Simulation summary

We ran r2SCANh on Rb2TeS4 [P21/c] and found that its volume is 33.7 A^3/atom.

We ran r2SCAN on Mn₃PdS₆ [C2/m] and found that its volume is 18.2 A^3/atom.

We ran r2SCAN on SrAg₆Sn₂ [P4/mmm] and found that its volume is 22.1 A^3/atom.

When Na2InAlS4 [I-4] is calculated with r2SCAN, the volume is 24.4 A^3/atom.

We ran r2SCAN+rVV10 on InSiTe [R3̄m] and found that its volume is 29.8 A^3/atom.

When Y₃Bi₂Se [C2/m] is calculated with r2SCAN+rVV10, the volume is 28.6 A^3/atom.

We ran r2SCAN on Y₂ThNi [Pnma] and found that its volume is 27.3 A^3/atom.

When EuGe2-type SrGe₂ is calculated with vdW-DF-cx, the volume is 24.9 A^3/atom. Measurements on SrGe2 (P-3m1) find a volume of 25.11 Å³/atom (diffraction).

When Th₂BI₂ [R3̄m] is calculated with rev-vdW-DF2, the volume is 30.7 A^3/atom.

We ran r2SCAN on Hf₅Sb₃N [P6₃/mcm] and found that its volume is 19.0 A^3/atom.

We ran r2SCAN+rVV10 on MgHg₂ZnTe₄ [I4̄] and found that its volume is 32.6 A^3/atom.

We ran r2SCAN on La₂NiSb [Pnma] and found that its volume is 28.1 A^3/atom.

We ran r2SCAN on ZrSiS [P4/nmm] (spin polarisation off) and found that its volume is 17.1 A^3/atom. When ZrSiS (P4/nmm) is measured, the volume is 16.95 Å³/atom (diffraction).

We ran r2SCAN on ZnAlON [Pmn2₁] and found that its volume is 11.0 A^3/atom.

We ran r2SCAN on Ti₃Cu₂O [P4₁32] and found that its volume is 12.6 A^3/atom.

When Fe₃P [Fm3̄m] is calculated with r2SCAN, the volume is 10.7 A^3/atom.

When CaV2O6 [C2/m] is calculated with r2SCAN, the volume is 12.3 A^3/atom.

When Ca₆TiO₈ [Fm3̄m] is calculated with r2SCAN+rVV10, the volume is 13.8 A^3/atom.

When Zn₅Te₄Se [I4̄] is calculated with r2SCAN+rVV10, the volume is 26.9 A^3/atom.

We ran r2SCAN+rVV10 on ZrV2Te4 [C2/m] and found that its volume is 26.0 A^3/atom.

We ran HSE06+D3 on As2OS2 [P4/nmm] and found that its volume is 15.9 A^3/atom.

When Ag₂BeGeO₄ [I4̄] is calculated with HSE06, the volume is 11.9 A^3/atom.

When Cd₂Zn₂TeSe₃ [C2] is calculated with r2SCAN, the volume is 27.0 A^3/atom.

When Al₅As₃S₃ [Cm] is calculated with r2SCAN+rVV10, the volume is 22.5 A^3/atom.

We ran r2SCAN on Li₃YMg₄ [P4/mmm] and found that its volume is 22.1 A^3/atom.

We ran r2SCAN on Zr₃NbC₄ [Cmmm] and found that its volume is 12.6 A^3/atom.

When InGaO2 [Pbca] is calculated with r2SCAN, the volume is 14.9 A^3/atom.

We ran r2SCAN on GaAl3N4 [Pm] and found that its volume is 10.6 A^3/atom.

We ran r2SCAN on CuZn₂InSe₄ [I4̄2m] and found that its volume is 23.6 A^3/atom.

We ran revTPSS on Ni2TaAl [Fm-3m] and found that its volume is 12.9 A^3/atom.

We ran r2SCAN+rVV10 on TbOF [P2₁/c] and found that its volume is 14.2 A^3/atom.

When Lu₂BeC₂ [I4/mmm] is calculated with r2SCAN, the volume is 14.2 A^3/atom.